Computed values

Ni-In compound Ni3In in P63/mmc, -0.8% uniaxial strain along [1-100] by WC => electronic DOS in a window of about ±0.2 eV centered on the Fermi energy 1.106 states/eV per atom, spin polarization near EF -40.81 %, largest single-site spin moment (m_max) 0.193 μ_B
Hf-Pd-Ag-Al compound HfPdAgAl in F-43m, on the lattice of HfPdAgIn by r2SCAN+rVV10 => electronic DOS in a window of about ±0.2 eV centered on the Fermi energy 0.390 states/eV per atom, ⟨vF⟩ 5.434 10⁵ m/s
PdIn in Pm-3m, +2.25% uniaxial strain along [111] by SOGGA => electronic DOS in a window of about ±0.2 eV centered on the Fermi energy 0.340 states/eV per atom, ⟨vF⟩ 10.21 10⁵ m/s, E(ε) − E(0) 3.941 meV atom⁻¹, uniaxial stress (tension positive) 3.519 GPa
zirconium titanium telluride Zr2TiTe6 in P-3m1 by HSE06+D3(BJ) => electronic DOS in a window of about ±0.2 eV centered on the Fermi energy 0.263 states/eV per atom
V-Al compound V4Al3 in I4/mmm by HSE12s => electronic DOS in a window of about ±0.2 eV centered on the Fermi energy 0.329 states/eV per atom
Ta-Cu compound Ta3Cu in P4/mmm by r²SCAN => electronic DOS in a window of about ±0.2 eV centered on the Fermi energy 0.891 states/eV per atom, ⟨vF⟩ 3.647 10⁵ m/s
MoPt2 in Immm, +0.8% biaxial strain in the (100) plane by OFR2 => electronic DOS in a window of about ±0.2 eV centered on the Fermi energy 0.627 states/eV per atom, ⟨vF⟩ 5.189 10⁵ m/s, E(ε) − E(0) 3.255 meV atom⁻¹, average in-plane normal stress (+ tensile, − compressive) 4.455 GPa
Ti-Mo compound Ti5Mo in P-3m1 by r2SCAN+SOC => electronic DOS in a window of about ±0.2 eV centered on the Fermi energy 1.805 states/eV per atom
C2GeSc6Si in Fm-3m, +0.8% biaxial strain in the (001) plane by SCAN => electronic DOS in a window of about ±0.2 eV centered on the Fermi energy 0.460 states/eV per atom
La-Y-Al-In compound LaYAl2In2 in P-3m1, on the lattice of LaYZn2In2 by LDA => electronic DOS in a window of about ±0.2 eV centered on the Fermi energy 0.509 states/eV per atom
zirconium niobium tin antimonide ZrNbSn2Sb2 in P4mm by HSE12 => electronic DOS in a window of about ±0.2 eV centered on the Fermi energy 0.222 states/eV per atom
Sc-Ta-Ir compound ScTaIr2 in Cmmm by optB88-vdW => electronic DOS in a window of about ±0.2 eV centered on the Fermi energy 0.774 states/eV per atom, ⟨vF⟩ 4.233 10⁵ m/s
Mg-Hf-Cu compound Mg2Hf3Cu in P4/mmm by LDA => electronic DOS in a window of about ±0.2 eV centered on the Fermi energy 1.116 states/eV per atom
ordered Mg0.25Cd0.25Zn0.5 in I-4m2 by GGA-PBEsol => electronic DOS in a window of about ±0.2 eV centered on the Fermi energy 0.321 states/eV per atom, ⟨vF⟩ 11.89 10⁵ m/s, GH 10.82 GPa, Hill Young's modulus EH 30.67 GPa, elastic stiffness coefficient c11 78.04 GPa, elastic stiffness coefficient c12 62.84 GPa
lanthanum platinum telluride La2PtTe in R-3m by BEEF-vdW => electronic DOS in a window of about ±0.2 eV centered on the Fermi energy 0.646 states/eV per atom, ⟨vF⟩ 2.695 10⁵ m/s
Ti-Ag-Cu compound TiAgCu2 in Fm-3m by SCAN => electronic DOS in a window of about ±0.2 eV centered on the Fermi energy 0.690 states/eV per atom, ⟨vF⟩ 3.720 10⁵ m/s
Al3BN2Sb2 in Cm by HSE => electronic DOS in a window of about ±0.2 eV centered on the Fermi energy 0.164 states/eV per atom
vanadium ruthenium silicide V5RuSi2 in P-4m2 by BEEF-vdW => electronic DOS in a window of about ±0.2 eV centered on the Fermi energy 0.538 states/eV per atom
Ba-Ca-Cu compound BaCaCu in P4/nmm by vdW-DF-cx => electronic DOS in a window of about ±0.2 eV centered on the Fermi energy 1.007 states/eV per atom
In-Ag-Zn compound InAgZn in P-6m2 by HSE => electronic DOS in a window of about ±0.2 eV centered on the Fermi energy 0.237 states/eV per atom, ⟨vF⟩ 12.51 10⁵ m/s, elastic stiffness coefficient c11 99.71 GPa, elastic stiffness coefficient c12 60.37 GPa, elastic stiffness coefficient c13 38.03 GPa, elastic stiffness coefficient c33 68.11 GPa
strontium copper germanide SrCu2Ge in R-3m, on the lattice of SrCu2Sn by N12 => electronic DOS in a window of about ±0.2 eV centered on the Fermi energy 0.260 states/eV per atom, ⟨vF⟩ 6.939 10⁵ m/s
yttrium hafnium boride YHf2B6 in P6/mmm by HSE => electronic DOS in a window of about ±0.2 eV centered on the Fermi energy 0.126 states/eV per atom
C38-type AlGeMn, at 5 GPa by r2SCAN+rVV10 => electronic DOS in a window of about ±0.2 eV centered on the Fermi energy 0.298 states/eV per atom, spin polarization near EF 41.65 %, largest single-site spin moment (m_max) 2.457 μ_B [experiment: AlGeMn (P4/nmm) at ambient pressure: ordered moment = 1.4 μB (powder, for Mn, neutron diffraction)]
Fe-Pt-Ni compound FePtNi in I4mm by GGA-PBEsol => electronic DOS in a window of about ±0.2 eV centered on the Fermi energy 0.784 states/eV per atom, ⟨vF⟩ 4.100 10⁵ m/s, spin polarization near EF -45.13 %, GH 102.1 GPa, Hill Young's modulus EH 267.1 GPa, elastic stiffness coefficient c11 406.3 GPa